Calculated properties

Compound; Space group; Case; Functional; Result; measured
Y5Ge4; C2/m; -; r²SCAN; density of states N(E) averaged over approximately EF ± 0.4 eV 0.544 states/eV per atom; -
Ti2ZnN; P63/mmc; Ru substituting for Zn, 1 in 8; HSE; density of states N(E) averaged over approximately EF ± 0.4 eV 0.408 states/eV per atom; -
LaAlGe; P63/mmc; Sr substituting for La (site 1 of 2), 1 in 12; GGA-PBEsol; density of states N(E) averaged over approximately EF ± 0.4 eV 0.361 states/eV per atom; -
Zr6RhAl2; P-62m; Si substituting for Al, 1 in 6; mBEEF; density of states N(E) averaged over approximately EF ± 0.4 eV 0.971 states/eV per atom; -
WNi6Ga; P4/mmm; Al_Ga, sublattice concentration 1/4; r²SCAN; density of states N(E) averaged over approximately EF ± 0.4 eV 0.707 states/eV per atom; -
Hf2Ta3Nb3C8; C2/m; -; HSE; density of states N(E) averaged over approximately EF ± 0.4 eV 0.259 states/eV per atom; -
MnN; I4/mmm; -; r²SCAN; "density of states N(E) averaged over approximately EF ± 0.4 eV 0.302 states/eV per atom; largest local magnetic moment (spin contribution) 3.445 μ_B"; MnN (theta-MnN, tetragonally distorted NaCl type, I4/mmm): ordered moment = 3.3 μB (for Mn, 300 K, neutron powder diffraction)
Cu13Zn3; P-6m2; Mg_Zn (site 2 of 2), sublattice concentration 1/9; GGA-PBEsol; density of states N(E) averaged over approximately EF ± 0.4 eV 0.287 states/eV per atom; -
Ba5GaSi2; Fmmm; -; HSE; density of states N(E) averaged over approximately EF ± 0.4 eV 0.705 states/eV per atom; -
ZrRh2Cu; Fm-3m; neutral Zr vacancy, 32-atom cell; optB86b-vdW; density of states N(E) averaged over approximately EF ± 0.4 eV 0.787 states/eV per atom; -
TaWMo2N4; C2; -; HSE; density of states N(E) averaged over approximately EF ± 0.4 eV 0.423 states/eV per atom; -
Hf2Ge; I4/mcm; -; vdW-DF3-opt2; density of states N(E) averaged over approximately EF ± 0.4 eV 0.447 states/eV per atom; -